1. Ge1 N2 O1 Si1 (No. 8), -1.5% uniaxial strain parallel to [010]: GGA-PBE volume per atom 13 Å^3/atom
2. high quartz (silicon(IV) oxide): MACE-MPA-0+D3(BJ) (machine-learned potential) volume per atom 14 Å^3/atom; vs measured: volume 13.23 Å³/atom (diffraction)